{"compound": "FeSe", "space_group": "No. 216", "method": "rev-vdW-DF2", "remark": "not the ground state", "electronic density of states near the Fermi level (within about 0.2 eV) [states/eV per atom]": 0.871, "mean magnitude of the group velocity on the Fermi surface [10⁵ m/s]": 4.057, "spin polarization near the Fermi level [%]": 20.37, "largest local spin magnetic moment μ_spin [μB]": 0.623, "direction-averaged Drude plasma frequency [eV]": 4.904, "bulk resistivity × MFP, directional mean [10⁻¹⁶ Ω m²]": 10.26, "measured": "FeSe (P4/nmm): plasma energy 1.36 eV (roughly, in the basal plane, from two Drude terms together, at 8 and 300 K, by infrared and optical reflectance, on a film)"}
{"compound": "Cd2SbPTe6", "space_group": "Cm", "method": "PBE+D3(BJ)", "electronic density of states near the Fermi level (within about 0.2 eV) [states/eV per atom]": 0.380}
{"compound": "AuCr2GaO4", "space_group": "C2/m", "system": "+2% biaxial strain in the (001) plane, other dimensions held", "method": "GGA-PBEsol", "remark": "not the ground state", "electronic density of states near the Fermi level (within about 0.2 eV) [states/eV per atom]": 0.345, "spin polarization near the Fermi level [%]": 13.42, "largest local spin magnetic moment μ_spin [μB]": 2.255, "elastic strain energy [meV/atom]": 10.31, "mean in-plane normal stress in the tension-positive convention [GPa]": 6.427}
{"compound": "Co₂Si₄TiZr", "space_group": "No. 6", "system": "+1% isotropic strain within the (100) plane", "method": "GGA-PBE", "electronic density of states near the Fermi level (within about 0.2 eV) [states/eV per atom]": 0.518}
{"compound": "Fe₂O₆SrZr", "space_group": "No. 123", "method": "GGA-PBE", "electronic density of states near the Fermi level (within about 0.2 eV) [states/eV per atom]": 0.535, "spin polarization near the Fermi level [%]": -64.15, "largest local spin magnetic moment μ_spin [μB]": 2.205}
{"compound": "Co3Cu3Sn2", "space_group": "R3m", "system": "on the lattice of Co3Au3Sn2", "method": "RPBE", "electronic density of states near the Fermi level (within about 0.2 eV) [states/eV per atom]": 0.735, "spin polarization near the Fermi level [%]": -40.37, "largest local spin magnetic moment μ_spin [μB]": 1.624}
{"compound": "TaNbO4", "space_group": "Cmmm", "system": "at 3 GPa", "method": "GGA-PBEsol", "electronic density of states near the Fermi level (within about 0.2 eV) [states/eV per atom]": 0.456}
{"compound": "CSi", "space_group": "No. 187", "method": "GFN1-xTB (tight binding)", "electronic density of states near the Fermi level (within about 0.2 eV) [states/eV per atom]": 0.405, "mean magnitude of the group velocity on the Fermi surface [10⁵ m/s]": 5.684, "relative total energy (Cm phase taken as zero) [meV/atom]": 687.7}
{"compound": "NNb", "space_group": "No. 225", "method": "GGA-PBE", "electronic density of states near the Fermi level (within about 0.2 eV) [states/eV per atom]": 0.455, "mean magnitude of the group velocity on the Fermi surface [10⁵ m/s]": 8.640, "Voigt–Reuss–Hill shear modulus [GPa]": 124.3, "Hill Young's modulus E_H [GPa]": 328.9, "C11 [GPa]": 646.1, "C12 [GPa]": 141.5, "measured": "shear modulus 165 GPa (Voigt average of elastic constants measured by neutron scattering), Young's modulus 360 GPa (cubic, 298 K), C11 608 GPa (295 K, neutron scattering), C12 134 GPa (295 K, neutron scattering)"}
{"compound": "CuGaF4", "space_group": "R-3m", "method": "DFT-LDA", "remark": "doubtful", "electronic density of states near the Fermi level (within about 0.2 eV) [states/eV per atom]": 0.323}
{"compound": "rock salt CHf", "method": "PBE+SOC", "electronic density of states near the Fermi level (within about 0.2 eV) [states/eV per atom]": 0.134}
{"compound": "hexagonal NTa₂", "space_group": "No. 162", "method": "GGA-PBEsol", "electronic density of states near the Fermi level (within about 0.2 eV) [states/eV per atom]": 0.347}
{"compound": "CuHg3", "space_group": "I4/mmm", "method": "GGA-PBEsol", "electronic density of states near the Fermi level (within about 0.2 eV) [states/eV per atom]": 0.320, "mean magnitude of the group velocity on the Fermi surface [10⁵ m/s]": 10.24, "relative total energy (Pm-3m phase taken as zero) [meV/atom]": -2.06}
{"compound": "L12 Ni₃Si", "method": "LAK", "remark": "doubtful", "electronic density of states near the Fermi level (within about 0.2 eV) [states/eV per atom]": 0.522}
{"compound": "NiSi", "space_group": "No. 216", "method": "BLYP", "electronic density of states near the Fermi level (within about 0.2 eV) [states/eV per atom]": 0.508, "mean magnitude of the group velocity on the Fermi surface [10⁵ m/s]": 8.014, "relative total energy (P213 phase taken as zero) [meV/atom]": 316.1}
{"compound": "CrF₄In₂", "space_group": "No. 139", "method": "GGA-PBEsol", "electronic density of states near the Fermi level (within about 0.2 eV) [states/eV per atom]": 0.343, "spin polarization near the Fermi level [%]": 41.01, "largest local spin magnetic moment μ_spin [μB]": 3.345}
{"compound": "Hf3Si2", "space_group": "P4/mbm", "method": "r2SCAN meta-GGA", "electronic density of states near the Fermi level (within about 0.2 eV) [states/eV per atom]": 0.611}
{"compound": "CuLaPS", "space_group": "No. 129", "method": "WC", "electronic density of states near the Fermi level (within about 0.2 eV) [states/eV per atom]": 0.226}
{"compound": "CoSi", "space_group": "F-43m", "method": "revPBE", "electronic density of states near the Fermi level (within about 0.2 eV) [states/eV per atom]": 0.488, "mean magnitude of the group velocity on the Fermi surface [10⁵ m/s]": 5.839}
{"compound": "IrRhPd2", "space_group": "C2/m", "system": "-3% uniaxial strain along [001], other dimensions held", "method": "DFT-LDA", "electronic density of states near the Fermi level (within about 0.2 eV) [states/eV per atom]": 1.396, "mean magnitude of the group velocity on the Fermi surface [10⁵ m/s]": 3.532}
{"compound": "calcite-type VBO3", "space_group": "R-3c", "system": "+0.5% biaxial strain in the (0001) plane", "method": "GGA-PBE", "electronic density of states near the Fermi level (within about 0.2 eV) [states/eV per atom]": 0.437, "spin polarization near the Fermi level [%]": 100, "largest local spin magnetic moment μ_spin [μB]": 1.601, "elastic strain energy [meV/atom]": 0.554, "mean in-plane normal stress in the tension-positive convention [GPa]": 2.002}
{"compound": "Sn3Si7", "space_group": "R3m", "system": "-3% biaxial strain in the (0001) plane", "method": "GGA-PBE", "remark": "doubtful", "electronic density of states near the Fermi level (within about 0.2 eV) [states/eV per atom]": 0.096}
{"compound": "Cd₂Ta₃", "space_group": "No. 127", "method": "DFT-LDA", "electronic density of states near the Fermi level (within about 0.2 eV) [states/eV per atom]": 0.830}
{"compound": "CPbSnTe", "space_group": "No. 160", "method": "DFT-LDA", "electronic density of states near the Fermi level (within about 0.2 eV) [states/eV per atom]": 0.305}
{"compound": "Co₂Ni", "space_group": "No. 140", "method": "GGA-PBEsol", "electronic density of states near the Fermi level (within about 0.2 eV) [states/eV per atom]": 1.146, "spin polarization near the Fermi level [%]": -73.42, "largest local spin magnetic moment μ_spin [μB]": 1.790}
{"compound": "HScTe₃Zn₂", "space_group": "No. 187", "system": "constrained to the ScZn₂Te₃F lattice", "method": "r2SCAN meta-GGA", "electronic density of states near the Fermi level (within about 0.2 eV) [states/eV per atom]": 0.095}
{"compound": "AgIn", "space_group": "No. 123", "system": "+3.6% isotropic strain within the (001) plane", "method": "GGA-PBE", "electronic density of states near the Fermi level (within about 0.2 eV) [states/eV per atom]": 0.374, "mean in-plane normal stress in the tension-positive convention [GPa]": 1.915}
{"compound": "Fe₂SSe", "space_group": "No. 99", "method": "rev-vdW-DF2", "electronic density of states near the Fermi level (within about 0.2 eV) [states/eV per atom]": 0.631, "mean magnitude of the group velocity on the Fermi surface [10⁵ m/s]": 2.734}
{"compound": "NbPtS₄", "system": "two-dimensional (2D) nanosheet, biaxial strain ε_∥ = +1.2%", "method": "vdW-DF-C09", "remark": "doubtful: the average over energy may be far from the value at the Fermi level itself, and can even change the other way", "electronic density of states near the Fermi level (within about 0.2 eV) [states/eV per atom]": 0.583}
{"compound": "VGaP", "space_group": "P-62m", "system": "on the lattice of TaGaP", "method": "GGA-PBE", "electronic density of states near the Fermi level (within about 0.2 eV) [states/eV per atom]": 0.818}
{"compound": "HfMoN₂", "space_group": "No. 187", "method": "GGA-PBE", "electronic density of states near the Fermi level (within about 0.2 eV) [states/eV per atom]": 0.636}
{"compound": "BaBi₂CaSb₂", "space_group": "No. 8", "method": "r2SCAN+D3(BJ)", "electronic density of states near the Fermi level (within about 0.2 eV) [states/eV per atom]": 0.450}